Calculated properties

Task: estimate the revTPSS result for lanthanum orthoniobate (LaNbO4) in P-4m2.
Answer: atomic volume 12.6 Å3/atom
In the lab, LaNbO4 (C2/c) shows a volume of 13.95 Å³/atom (diffraction).

Q: What does rev-vdW-DF2 give for HgBr in I4/mmm (+1.6% uniaxial strain along [100])?
A: The atomic volume is 30.6 Å3/atom.
When unstrained HgBr (I4/mmm) is measured, the volume is 30.00 Å³/atom (diffraction).

Q: What does GFN1-xTB (tight binding) give for ZrMoSe4 in P-6m2 (remark: doubtful: it relaxed to a cell whose proportions differ from the given one's by over 8%)?
A: The atomic volume is 22.0 Å3/atom.

Task: estimate the GGA-PBE result for Ta2PbSiGe4 in P-42m ((001) biaxial strain, ε = +2%).
Answer: atomic volume 27.1 Å3/atom